Calculated properties

According to PBEsol, MoZr2SiO8 (No. 111) (P = 7.5 GPa) has a lattice constant a of 4.984 Å, a lattice constant c of 4.812 Å, a density of 6.037 g/cm³, a mean distance to the nearest neighbour of 1.844 Å and a mean distance from the Mo site to its 4 nearest neighbours of 1.929 Å. According to PBEsol, Zn2Al2O5 (P63/mmc) (at 12 GPa) has a lattice constant a of 3.025 Å, a lattice constant c of 21.92 Å, a density of 5.059 g/cm³, a mean distance to the nearest neighbour of 1.878 Å, a shortest distance from O to its first shell of neighbours of 1.747 Å and a longest distance from O to its first shell of neighbours of 1.966 Å. Experiment gives Ni2In (B8_2, P63/mmc) at ambient pressure a = 4.19, c = 5.16 Å. According to PBE, B82 Ni2In (P = 6 GPa) has a lattice constant a of 4.258 Å, a lattice constant c of 5.170 Å, a density of 9.500 g/cm³ and a mean distance to the nearest neighbour of 2.501 Å. According to PBE, HgZnSSe (No. 160) (biaxial ε∥ = +3%, (0001) plane) has a lattice constant a of 4.229 Å, a lattice constant c of 20.20 Å, a density of 6.002 g/cm³, a mean distance to the nearest neighbour of 2.507 Å, a shortest distance from Se to its first shell of neighbours of 2.468 Å and a longest distance from Se to its first shell of neighbours of 2.670 Å. At the PBEsol level, CuAl3 (No. 164) shows a lattice constant a of 2.794 Å, a lattice constant c of 8.730 Å, a density of 4.065 g/cm³, a mean distance to the nearest neighbour of 2.642 Å and a shortest distance from Cu to another atom of 2.591 Å. Experiment gives unstrained LiFeAs (P4/nmm) a = 3.768, c = 6.315 Å (100 K, diffraction). According to PBEsol, LiFeAs (P4/nmm) (+1.5% uniaxial strain along [001]) has a lattice constant a of 3.733 Å, a lattice constant c of 6.187 Å, a density of 5.304 g/cm³, a mean distance to the nearest neighbour of 2.458 Å, a shortest distance from As to its first shell of neighbours of 2.323 Å and a longest distance from As to its first shell of neighbours of 2.323 Å. At the PBE level, Pb3ZrTi2O9 (No. 35) shows a lattice constant a of 5.574 Å, a lattice constant b of 16.72 Å, a lattice constant c of 4.594 Å, a density of 7.388 g/cm³, a mean distance to the nearest neighbour of 2.018 Å and a shortest distance from O to its first shell of neighbours of 1.743 Å. Measurements on Ni3Fe (Pm-3m) find a = 3.54 Å (L1_2). According to PBEsol, awaruite (Ni3Fe) has a lattice constant a of 3.488 Å, a density of 9.078 g/cm³ and a mean distance to the nearest neighbour of 2.466 Å. At the r²SCAN level, Ca3GeS (No. 74) (ε_[010] = -1.5%, uniaxial) shows a lattice constant a of 7.295 Å, a lattice constant b of 10.58 Å, a lattice constant c of 7.302 Å, a density of 2.651 g/cm³, a mean distance to the nearest neighbour of 2.765 Å and a shortest distance from Ca to its first shell of neighbours of 2.702 Å. Experimentally, AgCuS (Cmcm) has a = 4.06, b = 6.66, c = 7.99 Å (diffraction, on the paper's own axes) and a density of 6.194 g/cm³ (stromeyerite, X-ray density). At the r²SCAN level, silver copper sulfide (No. 63) shows a lattice constant a of 3.936 Å, a lattice constant b of 6.764 Å, a lattice constant c of 8.256 Å, a density of 6.149 g/cm³, a mean distance to the nearest neighbour of 2.317 Å and a shortest distance from Cu to its first shell of neighbours of 2.256 Å. According to PBEsol, LuAuSn (P63mc) (at 1.5 GPa) has a lattice constant a of 4.580 Å, a lattice constant c of 7.170 Å, a density of 12.51 g/cm³, a mean distance to the nearest neighbour of 2.801 Å, a shortest distance from Sn to its first shell of neighbours of 2.746 Å and a longest distance from Sn to its first shell of neighbours of 3.291 Å. At the PBE+D3(BJ) level, HfPtS2Se2 (No. 6) shows a lattice constant a of 5.793 Å, a lattice constant b of 3.649 Å, a lattice constant c of 5.946 Å, a density of 7.869 g/cm³, a mean distance to the nearest neighbour of 2.479 Å and a β of the conventional cell of 90.79 °. At the PBE+U level, Gd2Mn3Sb4S12 (Cm) shows a lattice constant a of 19.99 Å, a lattice constant b of 3.867 Å, a lattice constant c of 14.90 Å and a β of the conventional cell of 126.8 °. According to r²SCAN, HfNb7C2N6 (No. 25) (biaxial ε∥ = -2.4%, (100) plane) has a lattice constant a of 4.453 Å, a lattice constant b of 4.312 Å, a lattice constant c of 8.802 Å, a density of 9.207 g/cm³, a mean distance to the nearest neighbour of 2.161 Å and a shortest distance from Nb to its first shell of neighbours of 2.156 Å. Measurements on Ru (P63/mmc) find a = 2.706 Å (hexagonal close-packed) and a density of 12.2 g/cm³ (hcp, 293 K). According to PBEsol, ruthenium has a lattice constant a of 2.692 Å, a lattice constant c of 4.243 Å, a density of 12.61 g/cm³, a mean distance to the nearest neighbour of 2.630 Å, a shortest distance from Ru to its first shell of neighbours of 2.630 Å and a longest distance from Ru to its first shell of neighbours of 2.692 Å. In the lab, MoO3 (P21/m) shows a = 3.954, b = 3.687, c = 7.095 Å (on the paper's own axes). In the lab, unstrained MoO3 (molybdite, orthorhombic, Pnma) shows a density of 4.692 g/cm³ (294 K). According to rVV10, MoO3-II (P21/m) (-0.8% uniaxial strain along [010]) has a lattice constant a of 3.951 Å, a lattice constant b of 3.686 Å, a lattice constant c of 7.286 Å, a density of 4.628 g/cm³, a mean distance to the nearest neighbour of 1.775 Å and a shortest distance from Mo to its first shell of neighbours of 1.692 Å. According to r2SCAN+rVV10, Si4C3Ge (No. 160) has a lattice constant a of 3.032 Å, a lattice constant c of 40.23 Å, a density of 3.438 g/cm³ and a mean distance to the nearest neighbour of 1.945 Å. When WPO5 (Pnma) is measured, a = 11.188, b = 5.228, c = 6.558 Å (single crystal, single-crystal X-ray diffraction at room temperature, on the paper's own axes). At the PBEsol level, WPO5 (No. 62) (ε_[010] = +1%, uniaxial) shows a lattice constant a of 11.21 Å, a lattice constant b of 5.377 Å, a lattice constant c of 6.608 Å, a density of 4.917 g/cm³, a mean distance to the nearest neighbour of 1.626 Å and a shortest distance from O to its first shell of neighbours of 1.525 Å. Experiment gives unstrained NaYbS2 (R-3m) a = 3.904 Å (tabulated as the in-plane octahedron edge). According to r²SCAN, NaYbS2 (No. 166) (ε_[0001] = +2%, uniaxial) has a lattice constant a of 3.880 Å, a lattice constant c of 20.16 Å, a density of 4.930 g/cm³, a mean distance to the nearest neighbour of 2.750 Å, a shortest distance from Na to its first shell of neighbours of 2.913 Å and a longest distance from Na to its first shell of neighbours of 2.913 Å. At the r2SCAN+rVV10 level, WPtS2Se2 (No. 12) (P = 1 GPa) shows a lattice constant a of 12.34 Å, a lattice constant b of 3.470 Å, a lattice constant c of 6.314 Å, a density of 8.289 g/cm³, a mean distance to the nearest neighbour of 2.437 Å and a shortest distance from Pt to its first shell of neighbours of 2.409 Å. At the PBE level, Ti4C3N (No. 166) (biaxial ε∥ = +1.5%, (0001) plane) shows a lattice constant a of 3.096 Å, a lattice constant c of 29.64 Å, a density of 4.890 g/cm³, a mean distance to the nearest neighbour of 2.155 Å, a shortest distance from Ti to its first shell of neighbours of 2.139 Å and a longest distance from Ti to its first shell of neighbours of 2.200 Å. According to PBE, Nd2Ni3Al5Pb4 (No. 63) has a lattice constant a of 16.98 Å, a lattice constant b of 7.887 Å and a lattice constant c of 9.402 Å. At the PBEsol level, Sr2TiZrO6 (No. 123) (P = 6 GPa) shows a lattice constant a of 3.988 Å, a lattice constant c of 7.911 Å, a density of 5.414 g/cm³, a mean distance to the nearest neighbour of 2.111 Å, a shortest distance from Sr to its first shell of neighbours of 2.736 Å and a longest distance from Sr to its first shell of neighbours of 2.883 Å. In experiments on PbHfS3 (Pnma), a = 8.988, b = 3.739, c = 13.924 Å (diffraction, on the paper's own axes). In experiments on unstrained PbHfS3 (orthorhombic, Pnma), the density is 6.84 g/cm³ (X-ray density). At the PBE level, PbHfS3 (No. 62) (ε_[010] = -1%, uniaxial) shows a lattice constant a of 9.343 Å, a lattice constant b of 3.750 Å, a lattice constant c of 14.21 Å, a density of 6.429 g/cm³, a mean distance to the nearest neighbour of 2.580 Å and a shortest distance from S to its first shell of neighbours of 2.516 Å. Experimentally, SnSb2Te4 (trigonal, R-3m) has a density of 6.493 g/cm³ (calculated from lattice parameters). At the r²SCAN level, SnSb2Te4 (No. 119) shows a lattice constant a of 6.182 Å, a lattice constant c of 12.33 Å, a density of 6.149 g/cm³ and a mean distance to the nearest neighbour of 3.065 Å. According to PBEsol, Al2PAs (R3m) (+0.5% biaxial strain in the (0001) plane) has a lattice constant a of 3.961 Å, a lattice constant c of 19.26 Å, a density of 3.042 g/cm³, a mean distance to the nearest neighbour of 2.397 Å, a shortest distance from As to its first shell of neighbours of 2.440 Å and a longest distance from As to its first shell of neighbours of 2.457 Å. At the r2SCAN+rVV10 level, Ge2Sb4SeTe7 (Cm) (-0.8% uniaxial strain along [010]) shows a lattice constant a of 28.03 Å, a lattice constant b of 4.181 Å, a lattice constant c of 7.304 Å, a density of 6.252 g/cm³, a mean distance to the nearest neighbour of 2.939 Å and a shortest distance from Te to its first shell of neighbours of 2.801 Å. According to r²SCAN, an atomically thin sheet of WMoReS6 (uniaxial strain εyy = +2.4%, y in-plane and ⊥ shortest lattice vector) has a lattice constant a of 3.153 Å, a lattice constant b of 17.20 Å, a mean distance to the nearest neighbour of 2.392 Å, a height between the outermost atoms of 3.115 Å, a shortest distance from W to its first shell of neighbours of 2.412 Å and a longest distance from W to its first shell of neighbours of 2.417 Å. According to LDA, Ba2LaFe3O9 (P-3m1) (-1% uniaxial strain along [11-20]) has a lattice constant a of 5.423 Å, a lattice constant c of 6.627 Å, a density of 7.179 g/cm³, a mean distance to the nearest neighbour of 2.060 Å, a shortest distance from La to its first shell of neighbours of 2.618 Å and a longest distance from La to its first shell of neighbours of 2.712 Å. According to r²SCAN, In2Ga2AlP5 (No. 160) (biaxial ε∥ = -1.2%, (0001) plane) has a lattice constant a of 3.934 Å, a lattice constant c of 49.30 Å, a density of 4.154 g/cm³, a mean distance to the nearest neighbour of 2.400 Å, a shortest distance from Al to its first shell of neighbours of 2.365 Å and a longest distance from Al to its first shell of neighbours of 2.393 Å. At the PBEsol level, Sc3InN4 (C2/m) (+2% biaxial strain in the (001) plane) shows a lattice constant a of 10.76 Å, a lattice constant b of 3.267 Å, a lattice constant c of 5.470 Å, a density of 5.369 g/cm³, a mean distance to the nearest neighbour of 2.214 Å and a shortest distance from In to its first shell of neighbours of 2.285 Å. According to PBE, Ni2Cu3Al (Pm) (-1.2% biaxial strain in the (001) plane) has a lattice constant a of 4.312 Å, a lattice constant b of 2.595 Å, a lattice constant c of 12.71 Å, a density of 7.826 g/cm³, a mean distance to the nearest neighbour of 2.495 Å and a shortest distance from Ni to its first shell of neighbours of 2.454 Å.